DFT (PBEsol) predicts that rock-salt lead sulfide has an a-axis lattice constant of 5.898 Å. In the lab, PbS (Fm-3m) shows a = 5.94 Å (295 K, synchrotron X-ray powder diffraction). DFT (PBE) gives hexagonal N₂S₂SiV₂ (P-6m2) (ε_biaxial = -2.4%, strain plane (0001) in the ordered-cell basis) an a-axis lattice constant of 2.948 Å and a cell length c of 10.46 Å. DFT (PBE) predicts that L10 PdPt has an a-axis lattice constant of 2.793 Å, a cell length c of 3.944 Å, a volumetric mass density of 16.27 g/cm^3, a nearest-neighbor distance averaged over all atoms of 2.791 Å and a minimum interatomic distance of 2.791 Å. DFT (PBE) gives HfTiSi2O8 (I-4m2) an a-axis lattice constant of 6.514 Å and a cell length c of 5.963 Å. DFT (PBEsol) predicts that S substituting for P in wurtzite GaP (P63mc) (1 in 18) has an a-axis lattice constant of 3.847 Å, a cell length c of 6.281 Å, an average distance from the dopant site to its 4 nearest neighbors of 2.434 Å and a change in cell volume per atom of 0.251 %. DFT (PBE) predicts that Cl substituting for F in CaF2 (Fm-3m) (1 in 16) has an a-axis lattice constant of 5.617 Å, an average distance from the dopant site to its 4 nearest neighbors of 2.585 Å and a change in cell volume per atom of 5.990 %. PBE+D3(BJ) predicts that hexagonal ruthenium(III) bromide (RuBr₃) (P6₃/mcm) has an a-axis lattice constant of 6.410 Å and a cell length c of 5.833 Å. In the lab, it shows a = 6.487, c = 5.859 Å (293 K, diffraction). DFT (PBE) predicts that aluminum substituting for cadmium (Al_Cd) (site 4 of 5) in monoclinic Cd₅MgS₃Te₃ (Pm) (doped with 20% aluminum) has an a-axis lattice constant of 7.549 Å, a lattice constant b of 4.517 Å, a cell length c of 10.67 Å, an average distance from the dopant site to its 4 nearest neighbors of 2.608 Å and a change in cell volume per atom of 0.079 %. DFT (PBEsol) predicts that trigonal NiRu₂ (P-3m1) has an a-axis lattice constant of 2.628 Å, a cell length c of 6.299 Å, a volumetric mass density of 11.50 g/cm^3, a nearest-neighbor distance averaged over all atoms of 2.590 Å and a minimum interatomic distance of 2.590 Å. DFT (PBEsol) predicts that tantalum substituting for zirconium (Ta_Zr) in tetragonal Ga₄Ti₂Zr (I4/mmm) (on 1 of 4 sublattice sites) has an a-axis lattice constant of 6.462 Å, a cell length c of 5.367 Å, an average distance from the dopant site to its 4 nearest neighbors of 2.731 Å and a change in cell volume per atom of -1.183 %. PBE+D3(BJ) predicts that mercury substituting for gallium (Hg_Ga) (site 2 of 2) in ε-gallium selenide (+1% biaxial strain in the (0001) plane, 1/16 doping) has an a-axis lattice constant of 3.817 Å, a cell length c of 15.61 Å, an average distance from the dopant site to its 4 nearest neighbors of 2.629 Å and a change in cell volume per atom of -1.139 %. DFT (PBEsol) predicts that tetragonal Co₃FeNi₃Pt (P-4m2) has an a-axis lattice constant of 3.550 Å, a cell length c of 7.066 Å, a volumetric mass density of 11.26 g/cm^3, a nearest-neighbor distance averaged over all atoms of 2.469 Å and an average distance from Pt to its 12 nearest neighbors of 2.538 Å. DFT (PBE) gives Al substituting for Pb in Au2PbP2 (Cmcm) (16.7% Al) an a-axis lattice constant of 3.282 Å, a lattice constant b of 11.50 Å, a cell length c of 11.32 Å, an average distance from the dopant site to its 9 nearest neighbors of 3.125 Å and a change in cell volume per atom of -1.380 %. PBE+D3(BJ) predicts that AlBN2 (Cm) has an a-axis lattice constant of 9.361 Å, a lattice constant b of 2.809 Å and a cell length c of 8.103 Å. DFT (PBEsol) predicts that Zr10Sn7 (P-31m) has an a-axis lattice constant of 8.583 Å and a cell length c of 5.870 Å. DFT (PBEsol) predicts that selenium substituting for arsenic (Se_As) (next to 3 Ga and 1 In) in monoclinic ordered In₀.₆Ga₀.₄As₀.₄Sb₀.₆ (Cm) (on 1 of 6 sublattice sites) has an a-axis lattice constant of 14.62 Å, a lattice constant b of 4.389 Å, a cell length c of 10.73 Å, an average distance from the dopant site to its 4 nearest neighbors of 2.672 Å and a change in cell volume per atom of 1.098 %. DFT (PBE) predicts that IrO2 (P42/mnm) has an a-axis lattice constant of 4.529 Å, a cell length c of 3.180 Å, a volumetric mass density of 11.42 g/cm^3, a nearest-neighbor distance averaged over all atoms of 1.975 Å and a minimum interatomic distance of 1.975 Å. In the lab, it shows a = 4.498, c = 3.154 Å (tetragonal) and a density of 11.66 g/cm³ (tetragonal). DFT (PBE) gives bismuth substituting for selenium (Bi_Se) in a sheet of tungsten diselenide (WSe₂) (+1% in-plane biaxial strain, 1 in 24 substituted) an a-axis lattice constant of 3.355 Å, a geometric thickness (center to center of the outermost atoms) of 3.820 Å, an average distance from the dopant site to its 3 nearest neighbors of 2.883 Å and a relative variation of the area per atom of 0.000 %. DFT (PBEsol) gives phosphorus substituting for carbon (P_C) (next to 2 Mo and 4 W) in tetragonal CMoW (I-4m2) (on 1 of 10 sublattice sites) an a-axis lattice constant of 4.322 Å, a cell length c of 8.026 Å, an average distance from the dopant site to its 6 nearest neighbors of 2.307 Å and a change in cell volume per atom of 2.752 %. DFT (PBEsol) predicts that Au substituting for Co (site 2 of 4) in FeCo7 (P4/mmm) (3.57% Au) has an a-axis lattice constant of 3.494 Å, a cell length c of 7.013 Å, an average distance from the dopant site to its 12 nearest neighbors of 2.538 Å and a change in cell volume per atom of 1.881 %. DFT (PBEsol) predicts that bismuth substituting for lanthanum (Bi_La) in orthorhombic lanthanum aluminate (LaAlO₃) (Imma) (on 1 of 8 sublattice sites) has an a-axis lattice constant of 5.337 Å, a lattice constant b of 7.534 Å, a cell length c of 5.365 Å, an average distance from the dopant site to its 12 nearest neighbors of 2.680 Å and a change in cell volume per atom of -0.024 %. DFT (PBE) gives trigonal Al₆As₅Sb (P3m1) an a-axis lattice constant of 4.113 Å and a cell length c of 20.15 Å. DFT (PBEsol) predicts that trigonal ordered In₀.₅Al₀.₅N (P3m1) has an a-axis lattice constant of 3.304 Å and a cell length c of 5.442 Å. DFT (PBE) predicts that BaMg2Sb2 (P-3m1) has an a-axis lattice constant of 4.821 Å, a cell length c of 8.213 Å, a volumetric mass density of 4.315 g/cm^3, a nearest-neighbor distance averaged over all atoms of 3.045 Å and a minimum interatomic distance of 2.919 Å. In experiments on it, a = 4.77, c = 8.1 Å (diffraction) and the density is 4.47 g/cm³ (Al2CaSi2 type, X-ray density).